Calculated properties

- cubic BaFeO3, external pressure of 3 GPa: OFR2 total magnetic moment per atom 0.7 Bohr magnetons per atom [experiment: BaFeO3 (cubic perovskite, Pm-3m) at ambient pressure: saturation moment per atom 0.7 μB (powder, in a saturating field, magnetisation)]
- Co2B (cobalt boride) in No. 12: DFT (LDA) total magnetic moment per atom 0.5 Bohr magnetons per atom [experiment: Co2B (Al2Cu type, I4/mcm): saturation moment per atom 0.507 μB (bulk magnetic measurements)]
- CoCu5 in P4/mmm, +2.25% uniaxial strain along [001], other dimensions held: DFT-PBEsol total magnetic moment per atom 0.3 Bohr magnetons per atom
- YMn2SnSi in Cmcm: AM05 total magnetic moment per atom 1.1 Bohr magnetons per atom
- VTa5Pt2 intermetallic in No. 115: WC total magnetic moment per atom 0.1 Bohr magnetons per atom
- Ti3Ni2Ga in P4/mmm, on the lattice of Sc3Ni2Ga: HISS total magnetic moment per atom 0.7 Bohr magnetons per atom
- YCrF6 (yttrium chromium fluoride) in No. 148: WC total magnetic moment per atom 0.4 Bohr magnetons per atom
- Fe3GaAl2 intermetallic in No. 123, -3.6% biaxial strain parallel to (001): v2-sregTM total magnetic moment per atom 0.4 Bohr magnetons per atom
- CrC2 (chromium carbide) in No. 191, cell parameters taken from CrB2: r²SCAN+SOC total magnetic moment per atom 0.9 Bohr magnetons per atom
- Cs2NaMoF6 (cesium sodium molybdenum fluoride) in No. 225: DFT-HSE06 total magnetic moment per atom 0.3 Bohr magnetons per atom
- Ruddlesden-Popper Sr3Fe2O6 in I4/mmm, +4.5% shear strain between [001] and [110]: optB86b-vdW (remark: not the ground state) total magnetic moment per atom 0.8 Bohr magnetons per atom
- HfAl2Mn3 intermetallic in No. 123: DFT (LDA) total magnetic moment per atom 0.9 Bohr magnetons per atom
- Co6Zn3Sn2Pb intermetallic in No. 71: vdW-DF total magnetic moment per atom 0.1 Bohr magnetons per atom
- ordered MgScMo0.5W0.5O4 in No. 12, +1.5% axial strain in the [010] direction: DFT-HSE06 (remark: not the ground state) total magnetic moment per atom 0.0 Bohr magnetons per atom
- VPt2S3Se3 in P3m1: LDA (VWN) total magnetic moment per atom 0.1 Bohr magnetons per atom
- Ta3Cr intermetallic in No. 223, cell parameters taken from Mo3Cr: rMS-RPBEl total magnetic moment per atom 0.3 Bohr magnetons per atom
- BaRhPO6 in No. 149: DFT-r2SCAN total magnetic moment per atom 0.2 Bohr magnetons per atom
- Co2PtNi in I4/mmm, -1% biaxial strain in the (100) plane: DFT-PBEsol total magnetic moment per atom 1.1 Bohr magnetons per atom
- Hf2ZrMoSe8 (hafnium zirconium molybdenum selenide) in No. 12: rVV10 (remark: not the ground state; doubtful: two programs disagree under rVV10) total magnetic moment per atom 0.2 Bohr magnetons per atom
- DyIrSi3 in I4mm, -2% uniaxial strain along [100]: PBEsol+SOC total magnetic moment per atom 0.9 Bohr magnetons per atom
- TiVBr6 (titanium vanadium bromide) in No. 162, cell parameters taken from HfVBr6: HSE06+D3(BJ) total magnetic moment per atom 0.0 Bohr magnetons per atom
- Fe3Co4Ge (iron cobalt germanide) in No. 123: DFT-r2SCAN total magnetic moment per atom 2.0 Bohr magnetons per atom
- Pd2Ni intermetallic in No. 139: LDA (VWN) total magnetic moment per atom 0.5 Bohr magnetons per atom
- FeBe3 intermetallic in No. 123, -0.8% axial strain in the [110] direction: DFT-HSE06 (remark: not the ground state; doubtful: it relaxed to a cell whose proportions differ from the given one's by over 8%) total magnetic moment per atom 0.0 Bohr magnetons per atom
- CaInCrF6 (calcium indium chromium fluoride) in No. 149: BLYP total magnetic moment per atom 0.3 Bohr magnetons per atom
- Mn6Zn2CN in Fm-3m: mBEEF total magnetic moment per atom 2.1 Bohr magnetons per atom
- MnZn2CoSe4 in P-42m, +1.5% uniaxial strain along [001]: SCAN total magnetic moment per atom 1.0 Bohr magnetons per atom
- Mg3Ti4Al intermetallic in No. 123, cell parameters taken from Mg3Sc4Al: optB86b-vdW total magnetic moment per atom 0.1 Bohr magnetons per atom
- GdAgTe2 (gadolinium silver telluride) in No. 113: DFT-PBEsol total magnetic moment per atom 0.0 Bohr magnetons per atom
- FeCo2Al4 intermetallic in No. 139: WC total magnetic moment per atom 0.0 Bohr magnetons per atom
- VPt2S6 (vanadium platinum sulfide) in No. 12, cell parameters taken from SnPt2S6: DFT-r2SCAN total magnetic moment per atom 0.1 Bohr magnetons per atom
- MnCdCl2 (manganese cadmium chloride) in No. 12: DFT-PBEsol total magnetic moment per atom 0.0 Bohr magnetons per atom